compound	symmetry	system	method	remark	result	experimental value
trigonal V2PdAuS4	No. 149	ε = +1% along [0001], all other strain components zero	PBEsol	-	density of states N(E) averaged over approximately EF ± 0.4 eV 0.445 states/eV per atom; strain energy 1.978 meV per atom; tension-positive uniaxial stress 4.170 GPa	-
HfWSe4	P2/m	+1.5% biaxial strain in the (001) plane	HSE06	-	density of states N(E) averaged over approximately EF ± 0.2 eV 0.458 states/eV per atom	-
CdSnBi2	Fm-3m	-	r2SCAN+SOC	-	density of states N(E) averaged over approximately EF ± 0.2 eV 0.640 states/eV per atom; Fermi velocity averaged over the Fermi surface 6.957 10⁵ m/s	-
HfZr2S2Se4	P3m1	-	rev-vdW-DF2	-	ΔEf -1.48 eV atom⁻¹	-
trigonal InGa4AlN6	No. 143	-	HSE06+BSE	-	optical reflectance for 589 nm light 18.36 %; real part of the complex refractive index at 589 nm 2.500	-
trigonal W2MoVTe8	No. 156	ε_biax = +1.5% in the (0001) plane	r2SCANh	-	maximum atom-resolved spin moment 1.396 Bohr magnetons	-
trigonal Au2In2Bi	No. 164	-	MS2	doubtful: the k-mesh, or the interpolation on it, may be too coarse	density of states N(E) averaged over approximately EF ± 0.2 eV 0.408 states/eV per atom	-
orthorhombic La2YBiTe2	No. 44	-	AM05	doubtful: it includes the strain energy of another functional's geometry	ΔEf -1.33 eV atom⁻¹	-
cubic MgCr5Se8	No. 216	-	LDA	-	ΔEf -0.42 eV atom⁻¹	-
trigonal nickel diselenide (NiSe2)	No. 164	-	HSE06	doubtful: it includes the strain energy of another functional's geometry	energy difference ΔE vs. the pyrite-type (Pa-3) polymorph -98.49 meV per atom	-
cubic MnCr4Al	No. 216	-	PET-OMat-S (machine-learned potential)	-	V/N 12.4 Å³/atom	-
rock-salt TaC	Fm-3m	-	PBEsol	-	elastic tensor component C44 183.8 GPa; Voigt-Reuss-Hill Poisson ratio ν_VRH 0.228; longitudinal sound velocity vl (polycrystalline) 6.693 km s⁻¹; vt (polycrystal) 3.974 km s⁻¹; Debye temperature derived from elastic moduli 589.8 K	C44 = 153 GPa (B1, single crystal, ultrasonics), Poisson's ratio = 0.24 (experiment of Brown et al. 1966), Debye temperature = 616 K (calorimetric, per gram-atom basis, average or preferred value, low-temperature heat capacity)
orthorhombic aluminum tetraoxycarbide (Al4CO4)	No. 36	ε_biax = -1% in the (001) plane	HSE06	-	calculated energy band gap 5.22 eV	-
tetragonal YFeIrSi2	No. 119	-	r2SCAN+rVV10	-	ΔEf -0.87 eV atom⁻¹	-
AuCo5Sn6	P-3m1	-	LDA	-	density of states N(E) averaged over approximately EF ± 0.4 eV 0.849 states/eV per atom; maximum atom-resolved spin moment 0.000 Bohr magnetons	-
δ-TaNi3	-	-	r2SCAN+rVV10	-	calculated energy band gap 0.00 eV	-
Sr2LaTaO6	R-3	-	SevenNet-l3i5 (machine-learned potential)	-	V/N 15.6 Å³/atom	-
MnCo4Ga3	P4/mmm	-	SOGGA11	-	V/N 12.5 Å³/atom	-
monoclinic RbTlCu4Cl4I2	No. 6	-	SG4	doubtful	orientationally averaged effective hole mass (harmonic average) 6.793 m_e	-
monoclinic ordered Hg0.4Zn0.6Se0.6Te0.4	No. 8	-	HSE06	-	V/N 27.7 Å³/atom	-
tetragonal Nb3Co2Cu	No. 123	-	HSE06	-	V/N 14.1 Å³/atom	-
monoclinic ordered BeSiP1.5Sb0.5	No. 5	-	LDA	-	V/N 17.9 Å³/atom	-
monoclinic TaWCo2	No. 11	-	PBEsol	-	V/N 13.3 Å³/atom	-
BaV3O8	C2/m	+2% biaxial strain in the (001) plane	r²SCAN	-	net magnetic moment μ 0.08 Bohr magnetons per atom	-